At the r2SCAN+rVV10 level, Au2GeF8 (space group P-1) shows a computed band gap of 1.77 eV.

According to HSE06, GdS2 (space group P21/c) has a computed band gap of 1.13 eV.

At the PBEsol level, Sc4Se3S2 (space group C2/m) (wavelength: 555, thickness: 200) shows a contrast of the reflectance between polarisations at 555 nm of 1 points.

At the PBEsol, at 300 K with vibrations level, Cr2TeO6 (space group P42/mnm) shows a volume at 300 K with vibrations by PBEsol of 10.43 Å³ per atom. Measurements on it find a volume of 10.35 Å³/atom (diffraction).